compound, symmetry, system, functional, modulus of rigidity [GPa], tensile modulus [GPa], observed
CaRu4B4, P4_2/n, -, DFT-PBE, 81, 216, -
Sc2Ni2In, P4/mbm, -, DFT-r2SCAN, 46.3, 121, -
HgNpO4, Cmmm, -, DFT-r2SCAN, 26, 70, -
TiCuAl, Amm2, -, DFT-r2SCAN, 90, 219, -
HfTiCN, R3m, -, DFT-r2SCAN, 195.5, 470, -
ScPdIn, P-62m, -, DFT-r2SCAN, 35, 95, -
BaRh2Zn2B, P4/mmm, -, DFT-r2SCAN, 62, 149, -
Mo2ReC2, I4/mmm, -, DFT-PBE, 207, 515, -
hexagonal rhenium diboride, -, -, DFT-r2SCAN, 291.2, 686, "shear modulus 273 GPa (hexagonal ReB2 type, 295 K, resonant ultrasound spectroscopy), Young's modulus 642 GPa (polycrystal, 300 K, resonant ultrasound spectroscopy)"
ErFe2B2, I4/mmm, no spin, DFT-PBE, 82, 200, -
TbZn2, Imma, -, DFT-PBE, 34.5, 88, -
Cd2(CN2)Br2, C2/m, -, DFT-r2SCAN, 10, 26, -
Os2ZrSi, Fm-3m, no spin, r2SCAN+rVV10, 113, 297, -
BaCu2Te2, Pnma, -, r2SCAN+rVV10, 25, 66, -
Tl2HgO2, P21/c, -, r2SCAN+rVV10, 11.6, 30.5, -
α2-trititanium aluminide, -, -, DFT-r2SCAN, 65, 166, "shear modulus 59 GPa, Young's modulus 145 GPa (α2)"
Rb2LiUH6, Fm-3m, -, DFT-r2SCAN, 11.8, 29, -
Mg2HgZnPo4, I-42m, -, r2SCAN+rVV10, 12, 33, -
TlAlAs2O6, R3, -, r2SCAN+rVV10, 19, 49, -
Y2Cr4Al3C3, C2/m, -, DFT-r2SCAN, 104.1, 245, -
Mg3Co5Ni4B6, P2, -, DFT-r2SCAN, 94, 244, -
Li4GdLuIn2, P4/mmm, -, DFT-r2SCAN, 36.7, 87, -
MnAlBO4, Pnma, -, r2SCAN+U, 90, 232, -
titanium(III) orthophosphate, I4_1/amd, -, DFT-r2SCAN, 87, 222, -
NiRuGa2, Fm-3m, -, DFT-r2SCAN, 65, 177, -
LuAgSn2, P4/mmm, -, DFT-r2SCAN, 23, 62, -
Cu3O4, Pm-3n, -, DFT-PBE, 20, 57, -
Yb2Sn, P6_3/mmc, -, DFT-r2SCAN, 29.5, 73, -
Sc2TiCrC4, Immm, -, DFT-PBE, 131, 318, -
LaMg2Hg, Fm-3m, -, DFT-r2SCAN, 24, 61, -
Gd2ReO5, I4/m, -, DFT-r2SCAN, 69, 181, -
C14 Laves phase ScRe2, -, -, DFT-PBE, 74, 200, -